Calculated properties

Q: What does PET-MAD-S 1.6 (machine-learned potential) give for Ge5Si9 (Cm) (+3.6% shear strain between [001] and [010])?
A: The E_strained − E_unstrained is 5.365 meV atom⁻¹ and the shear stress is 2.201 GPa.

Task: estimate the DFT (PBEsol) result for Zr₂Ni (I4/mcm) (external pressure of 4 GPa).
Answer: volume 17 Å³/atom
In the lab, Zr2Ni (I4/mcm) at ambient pressure shows a volume of 18.47 Å³/atom (diffraction).

Q: What does PBE+D3(BJ) give for 1T-hafnium diselenide (+1.6% uniaxial deformation along [112̄0])?
A: The lattice constant a is 3.719 Å, the c lattice constant is 6.065 Å, the D_calc is 7.617 g/cm3, the mean nearest-neighbour distance is 2.663 Å, the shortest bond length from Hf to its first coordination sphere is 2.663 Å and the distance from Hf to its farthest first-shell neighbor is 2.675 Å.
Experiment gives unstrained HfSe2 (CdI2 type, P-3m1) a = 3.748 Å. Experiment gives unstrained HfSe2 (P-3m1) a density of 7.46 g/cm³.

Q: What does DFT (PBEsol) give for Fe₂CoPt (Pmmm) (fixed Fe₂CoCu cell)?
A: The density of states at the Fermi level is 1.500 states/eV per atom, the mean magnitude of the group velocity on the Fermi surface is 2.352 10⁵ m/s, the spin polarisation near the Fermi level is 39.64 % and the maximum site-projected spin moment is 2.089 Bohr magnetons.

Task: estimate the HSE06@PBE result for ordered ZnSe₀.₅Te₀.₅ (P3m1) (uniaxial [0001] strain of -3.6%, laterally clamped).
Answer: theoretical VBM–CBM gap 1.5 eV
Measurements on unstrained ZnSe0.5Te0.5 (alloy, F-43m) find a band gap of 2.12 eV.

Task: estimate the DFT (PBE) result for Mg6ZnO7 (C2/m).
Answer: hole eff. mass (directional harmonic avg.) 1.348 m_e

Q: What does SevenNet-0 (machine-learned potential) give for InAlS₃ (R3̄)?
A: The formation energy per atom is -0.8 eV/atom.

Task: estimate the MACE-MPA-0 (machine-learned potential) result for ordered In₀.₅Ga₀.₅N (P3m1) (-3% uniaxial deformation along [11̄00]).
Answer: E_strained − E_unstrained 6.241 meV atom⁻¹ and applied uniaxial stress (σ > 0 for tension) -4.847 GPa

Task: estimate the DFT (PBE) result for Sc₃Co₂Ge₃ (Cmcm).
Answer: maximum site-projected spin moment 0.000 Bohr magnetons

Q: What does PET-OMAD-S (machine-learned potential) give for NbTi₃Si₂Ge₂ (Pmmm)?
A: The volume is 15 Å³/atom.

Q: What does PET-OMat-S (machine-learned potential) give for MoSiC₂ (P3m1) (under biaxial strain of +0.8% in the (0001) plane) (remark: without LO-TO splitting)?
A: The ω_max(Γ) is 764 1/cm.

Q: What does GFN1-xTB (tight binding) give for CSi7 (Cm)?
A: The DOS within ~0.2 eV of EF is 0.113 states/eV per atom.

Task: estimate the r2SCAN meta-GGA result for Pd2Ni2GeSi3 (Pm) (+1.5% biaxial strain in the (010) plane).
Answer: volume 14 Å³/atom

Task: estimate the DFT (PBE) result for zinc gallium selenide (I4̄) (fixed ZnIn₂Se₄ cell) (remark: without LO-TO splitting).
Answer: ω_max(Γ) 214 1/cm
As measured, unstrained ZnGa2Se4 (I-4) has a highest zone-centre phonon of 259 cm⁻¹ (room-temperature Raman).

Q: What does r2SCAN+SOC give for PtGeSeTe (P4/mmm)?
A: The formation energy per atom is -0.1 eV/atom.

Task: estimate the PET-MAD-S 1.6+D3(BJ) (machine-learned potential) result for stannic oxide (P4₂/nmc).
Answer: min. optical phonon freq. at Γ (imag. as negative) -69.95 1/cm

Task: estimate the DFT (PBEsol) result for Li₈GeO₆ (P6₃cm) (+0.5% uniaxial deformation along [11̄00]).
Answer: electron effective mass m* 0.61 m_e

Q: What does DFT-LDA give for TaW₂ReSe₈ (Pmm2) (+1.6% uniaxial deformation along [001])?
A: The DOS within ~0.4 eV of EF is 0.386 states/eV per atom and the maximum site-projected spin moment is 0.001 Bohr magnetons.

Q: What does DFT (PBE) give for molybdenum (P6₃/mmc)?
A: The density of states at the Fermi level is 1.293 states/eV per atom, the mean magnitude of the group velocity on the Fermi surface is 5.277 10⁵ m/s and the total energy with respect to the body-centered cubic phase is 439.4 meV atom⁻¹.

Task: estimate the r2SCAN meta-GGA result for TaW3Si8 (I4/mmm) (remark: doubtful: it includes the strain energy of another functional's geometry).
Answer: formation energy per atom -0.3 eV/atom

Q: What does HSEsol give for an atomically thin sheet of zirconium diselenide (fixed SnSe₂ cell)?
A: The theoretical VBM–CBM gap is 1.3 eV.

Q: What does r2SCAN meta-GGA give for Ni2InSb (P21) (at 6 GPa)?
A: The DOS within ~0.2 eV of EF is 0.401 states/eV per atom.

Q: What does HSE03 give for stannite-type Cu₂HgGeS₄ (under biaxial strain of +2.25% in the (001) plane)?
A: The theoretical lowest direct band-gap energy E_dir is 0.695 eV.
As measured, unstrained Cu2HgGeS4 (high-temperature orthorhombic, Pmn21) has a band gap of 1.6 eV.

Task: estimate the DFT (PBE) result for Na₂TaBiO₆ (P4/mmm) (+2% uniaxial deformation along [100]).
Answer: E_strained − E_unstrained 4.828 meV atom⁻¹ and applied uniaxial stress (σ > 0 for tension) 5.763 GPa

Task: estimate the GFN1-xTB (tight binding) result for ordered W₀.₈₇₅Mo₀.₁₂₅ (P4̄m2) (+2% uniaxial deformation along [110]).
Answer: volume 18 Å³/atom

Q: What does PBEsol+U give for copper chromium disulfide (R3m)?
A: The maximum site-projected spin moment is 3.144 Bohr magnetons.
Measurements on CuCrS2 (R3m) find an ordered moment of 2.37 μB (for Cr, by neutron diffraction).

Q: What does PBE+U give for NaMnRhF₆ (P4₂nm)?
A: The volume is 14 Å³/atom.

Q: What does DFT (PBE) give for an atomically thin sheet of Re₃S₄Se₂ (fixed W₃S₄Se₂ cell)?
A: The mean nearest-neighbour distance is 2.412 Å, the thickness between the outermost atoms is 3.423 Å and the avg. NN distance at the Re site (6 neighbors) is 2.457 Å.

Task: estimate the r2SCAN meta-GGA result for Sc₄Co₇Ge₆ (Im3̄m) (+1.6% uniaxial deformation along [111]).
Answer: volume 14 Å³/atom

Task: estimate the DFT (PBE) result for Fe₃CoPdAu (Amm2).
Answer: magnetic moment per atom 1.7 μB per atom

Q: What does MACE-MPA-0 (machine-learned potential) give for MgCu₆O₇ (C2/m)?
A: The min. optical phonon freq. at Γ (imag. as negative) is -199.7 1/cm.

Q: What does SevenNet-0 (machine-learned potential) give for TiTe (F-43m)?
A: The volume is 32 Å³/atom.
As measured, TiTe (P63/mmc) has a volume of 20.34 Å³/atom (diffraction).